DFT results

crystal; space group; case; method; remark; result; expt.
ordered Mg0.2Cd0.4Zn0.4S; R3m; -; PBE; -; "m_h* (harmonic average over directions) 0.463 mₑ; Voigt–Reuss–Hill shear modulus 21.96 GPa; Hill Young's modulus E_H 58.52 GPa; c11 87.29 GPa; c12 44.81 GPa"; -
Mg2ZrTiO6; P4/mmm; -; PBEsol; doubtful; m_h* (harmonic average over directions) 1.577 mₑ; -
CaF2; Pmc21; -; GW (G0W0@PBE); -; computed band gap 10.22 eV; CaF2 (Fm-3m): band gap = 12.0 eV
SnS2; -; sheet, +1.5% biaxial strain in its plane; PBEsol+D3(BJ); without LO-TO splitting; highest Γ-point phonon frequency 355 cm-1; -
Cs2Se; P63/mmc; -; GW (G0W0@PBEsol); -; computed minimum vertical band gap 3.152 eV; -
wurtzite SiGe; P63mc; -; PET-MAD-S 1.6 (machine-learned potential); -; compression modulus 80 GPa; -
AlB3As4; Pmm2; -; LDA; doubtful: the gap is so narrow that the bands may be crossed or inverted; computed band gap 0.04 eV; -
γ′-Fe3PdN; -; biaxially strained by +3% in the (001) plane, cell otherwise fixed; TPSS; -; "DOS near E_F (about ±0.2 eV) 0.769 states/eV per atom; near-E_F spin polarization -71.39 %; maximum site-projected spin moment 2.709 μB"; -